MoGa in I4₁/amd / r2SCAN-L / formation energy: 0.14 eV per atom
tetragonal pentaerythritol (C₅H₁₂O₄) / rVV10 / hole mass (harmonic mean over directions): 3.040 m_e
SrO₂ in I4/mmm, at a pressure of 3 GPa / DFT-LDA / electron effective mass: 0.55 electron masses
Ru₃Ir₃Co in Cm, 120° magnetic spiral / GGA-PBEsol / mean distance to the nearest neighbour: 2.619 Å
Mn3B in Pnma / r²SCAN / refractive index at 589 nm: 2.727 / refractive index at 193 nm: 1.480
Zr₂TiAg₃ in P4/mmm / GGA-PBEsol / elastic constant C13: 102.5 GPa / elastic constant C33: 176.3 GPa / elastic constant C44: 73.09 GPa / largest spin moment on one atom: 0.638 μB / Poisson's ratio (Hill average): 0.347 / longitudinal speed of sound in a polycrystal: 4.463 km/s
Sb₂S₃ in R3̄c, at a pressure of 1.5 GPa / HSE / volume: 26.5 Å³ per atom; vs measured: Sb2S3 (Pnma) at ambient pressure: volume = 24.22 Å³/atom (128 K, diffraction)
Ti4PtGa in I422 / GGA-PBEsol / theoretical band gap: 0.00 eV
C₁₀F₈ in P2₁/c, at a pressure of 0.5 GPa / HSE06+D3(BJ) / theoretical smallest direct gap: 4.044 eV
Pu2SOCl2 in P-4m2 / HSE / volume: 22.1 Å³ per atom
Nb₅TiC₃N₃ in P3m1 / PET-OMat-S (machine-learned potential) / lowest optical phonon at the zone centre (negative if imaginary): 59.22 cm⁻¹
Mg₃BN₃ in P4/mmm, ε_biax = +1.5% in the (100) plane, all other strains zero / M11 / theoretical smallest direct gap: 6.471 eV
InGa₂TeSe₂ in P3m1, -2% (0001) biaxial strain / mBEEF / theoretical band gap: 0.99 eV
Sr2Pd4As3Bi in P-4m2 / GGA-PBEsol / density of states within about 0.2 eV of the Fermi level: 0.521 states/eV per atom
Al₃B₃N₃SbP₂ in P31m, +0.75% (0001) biaxial strain / r²SCAN / onset of strong absorption (10 per μm): 2.817 eV / reflectance at 589 nm: 26.12 % / refractive index at 589 nm: 3.089 / extinction coefficient at 589 nm: 0.075 / refractive index at 193 nm: 2.596 / extinction coefficient at 193 nm: 1.466
CdHfO₃ in R3̄ / r²SCAN / elastic constant C33: 191.6 GPa / elastic constant C44: 37.93 GPa / Poisson's ratio (Hill average): 0.353 / longitudinal speed of sound in a polycrystal: 5.168 km/s / transverse speed of sound in a polycrystal: 2.463 km/s / elastic Debye temperature: 349.7 K